Comparing methods with experiment: volume

LaMn2Si2 (I4/mmm)
- calculated, PET-OMat-S (machine-learned potential): 17.06 Å³/atom
- calculated, SevenNet-0 (machine-learned potential): 17.12 Å³/atom
- calculated, PBEsol: 16.5 Å³/atom
- calculated, SevenNet-l3i5 (machine-learned potential): 17.14 Å³/atom
- calculated, MACE-MPA-0 (machine-learned potential): 17.38 Å³/atom
- calculated, PBE: 17.11 Å³/atom
- calculated, r2SCAN: 18.49 Å³/atom
- calculated, optB86b-vdW: 16.81 Å³/atom
- experiment: 17.96 Å³/atom (diffraction)
- experiment: 18.03 Å³/atom (diffraction)

NdCoGe (P4/nmm)
- calculated, r2SCAN+rVV10: 19.82 Å³/atom
- calculated, r2SCAN: 20.14 Å³/atom
- experiment: 19.38 Å³/atom (diffraction)

kroehnkite Na2Cu(SO4)2·2H2O
- calculated, r2SCAN: 10.03 Å³/atom
- calculated, r2SCAN+U: 10.01 Å³/atom
- experiment: 10.13 Å³/atom (diffraction)

CrP3O9 (P21/c)
- calculated, r2SCAN+U: 14.74 Å³/atom
- experiment: 14.56 Å³/atom (diffraction)

ScAlCO (R-3m)
- calculated, PBE0: 11.54 Å³/atom
- calculated, r2SCAN: 11.6 Å³/atom
- calculated, PBEsol: 11.49 Å³/atom
- calculated, SevenNet-l3i5 (machine-learned potential): 11.8 Å³/atom
- calculated, rev-vdW-DF2: 11.71 Å³/atom
- calculated, HSE06: 11.55 Å³/atom
- calculated, LDA: 11.2 Å³/atom
- calculated, SevenNet-0 (machine-learned potential): 11.79 Å³/atom
- experiment: 11.55 Å³/atom (293 K, diffraction)

C14H14B2N2NiO8S4 (P-1)
- calculated, r2SCAN+rVV10: 10.62 Å³/atom
- experiment: 11.35 Å³/atom (298 K, diffraction)

RbLuSe2 (R-3m)
- calculated, PBE+D3(BJ): 28.94 Å³/atom
- calculated, PET-OMAD-S (machine-learned potential): 28.71 Å³/atom
- calculated, MACE-MPA-0 (machine-learned potential): 30.04 Å³/atom
- calculated, PBE: 29.96 Å³/atom
- calculated, revPBE+D3: 30.09 Å³/atom
- calculated, r2SCAN: 29.43 Å³/atom
- calculated, LDA: 27.27 Å³/atom
- calculated, PBEsol: 28.55 Å³/atom
- experiment: 29.06 Å³/atom (153 K, diffraction)

C10H6O4 (P21/c)
- calculated, r2SCAN+rVV10: 9.54 Å³/atom
- experiment: 10.03 Å³/atom (120 K, diffraction)